{"compound": "PdPTe", "space_group": "Cm, no. 8", "system": "-1% uniaxial strain along [100]", "method": "DFT-LDA", "density of states within about 0.2 eV of the Fermi level [states/eV per atom]": 0.436, "mean Fermi velocity [10⁵ m/s]": 7.461, "energy relative to the unstrained cell [meV/atom]": 0.397, "uniaxial stress, positive in tension [GPa]": -0.584}
{"compound": "CsTlCl3", "space_group": "Fm-3m, no. 225", "method": "DFT-LDA", "volume [Å³ per atom]": 31.8}
{"compound": "W2Mo2GeSi7", "space_group": "P4mm", "method": "PET-OMat-S (machine-learned potential)", "bulk modulus [GPa]": 202}
{"compound": "MoP", "space_group": "P-6m2, no. 187", "system": "-2.4% uniaxial strain along [0001]", "method": "SevenNet-0 (machine-learned potential)", "volume [Å³ per atom]": 14.6, "measured": "unstrained MoP (P-6m2): volume 14.35 Å³/atom (diffraction)"}
{"compound": "MgZn6O7", "space_group": "Imm2, no. 44", "system": "+2% biaxial strain in the (001) plane", "method": "MACE-MPA-0 (machine-learned potential)", "energy relative to the unstrained cell [meV/atom]": 2.995, "mean in-plane stress, positive in tension [GPa]": 1.865}
{"compound": "ordered Cd0.25Zn0.75S", "space_group": "P3m1, no. 156", "method": "DFT-LDA", "calculated smallest direct gap [eV]": 1.430, "measured": "Cd0.25Zn0.75S (alloy, P63mc): band gap 3.2 eV (film, optical absorption)"}
{"compound": "nickeline (NiAs)", "space_group": "P63/mmc, no. 194", "system": "+2% biaxial strain in the (10-10) plane, other dimensions held", "method": "PET-OMat-S (machine-learned potential)", "energy relative to the unstrained cell [meV/atom]": 9.455, "mean in-plane stress, positive in tension [GPa]": 4.957}
{"compound": "La4N3F3", "space_group": "P2/m, no. 10", "system": "-3% biaxial strain in the (001) plane", "method": "PET-MAD-S 1.6 (machine-learned potential)", "volume [Å³ per atom]": 17.2}
{"compound": "CoAl", "space_group": "R-3m", "system": "+1% biaxial strain in the (0001) plane", "method": "DFT (PBE)", "lattice constant a [Å]": 2.737, "lattice constant c [Å]": 24.39, "density [g/cm³]": 5.411, "mean distance to the nearest neighbour [Å]": 2.472, "shortest distance from Al to its first shell of neighbours [Å]": 2.504, "longest distance from Al to its first shell of neighbours [Å]": 2.860, "measured": "unstrained CoAl (B2, Pm-3m): density 6.14 g/cm³ (from lattice parameters)"}
{"compound": "cubic SrF2", "method": "DFT-LDA", "remark": "without LO-TO splitting", "highest zone-center phonon [cm⁻¹]": 301, "measured": "highest zone-centre phonon 383 cm⁻¹ (fluorite, 300 K)"}
{"compound": "Ba2LaNbO6", "space_group": "C2/m, no. 12", "method": "DFT (PBEsol)", "remark": "doubtful: it includes the strain energy of another functional's geometry", "formation energy [eV per atom]": -3.10}
{"compound": "DyFePd4", "space_group": "P-6m2", "method": "PET-OMat-S (machine-learned potential)", "remark": "without LO-TO splitting", "highest zone-center phonon [cm⁻¹]": 271}
{"compound": "B2 AuMg", "space_group": "Pm-3m, no. 221", "system": "+2.4% uniaxial strain along [001]", "method": "DFT (PBEsol)", "density of states within about 0.2 eV of the Fermi level [states/eV per atom]": 0.288, "mean Fermi velocity [10⁵ m/s]": 13.35}
{"compound": "Li2Br3", "space_group": "R-3c", "system": "at 4 GPa", "method": "DFT (PBEsol)", "density of states within about 0.2 eV of the Fermi level [states/eV per atom]": 0.914}
{"compound": "CoCu3Al5", "space_group": "P2/m, no. 10", "method": "SevenNet-0 (machine-learned potential)", "bulk modulus [GPa]": 86}
{"compound": "Cd2TiSnO6", "space_group": "R3, no. 146", "system": "+2% biaxial strain in the (0001) plane, other dimensions held", "method": "LAK", "electron effective mass [electron masses]": 0.36}
{"compound": "ZrSiSe", "space_group": "P4/nmm, no. 129", "system": "on the lattice of ZrSiS", "method": "DFT (PBE)", "elastic constant C44 [GPa]": 104.1, "Poisson's ratio (Hill average)": 0.250, "longitudinal speed of sound in a polycrystal [km/s]": 6.725, "transverse speed of sound in a polycrystal [km/s]": 3.881, "elastic Debye temperature [K]": 497.7}
{"compound": "Ag2In2SeTe3", "space_group": "P1", "method": "DFT (PBEsol)", "calculated band gap [eV]": 0.00}
{"compound": "Ni2AuSn", "space_group": "Pm-3m, no. 221", "method": "DFT (PBE)", "calculated band gap [eV]": 0.00}
{"compound": "Cu2InAlO4", "space_group": "P-3m1, no. 164", "system": "+3.6% uniaxial strain along [1-100], other dimensions held", "method": "HSE03", "calculated band gap [eV]": 1.64}
{"compound": "Mo2SSe2Te", "space_group": "P3m1, no. 156", "method": "DFT-LDA", "remark": "doubtful: it includes the strain energy of another functional's geometry", "formation energy [eV per atom]": -0.68}
{"compound": "layered hexagonal AlN", "method": "WC", "volume [Å³ per atom]": 9.9, "measured": "AlN (P63mc): volume 10.43 Å³/atom (diffraction)"}
{"compound": "ordered PbTe0.5S0.5", "space_group": "R-3m, no. 166", "system": "+3% biaxial strain in the (0001) plane", "method": "r2SCAN meta-GGA", "volume [Å³ per atom]": 31.4}
{"compound": "HfMoCN", "space_group": "Pm, no. 6", "system": "+1.5% biaxial strain in the (001) plane, other dimensions held", "method": "DFT (PBEsol)", "remark": "doubtful", "energy relative to the unstrained cell [meV/atom]": 10.05}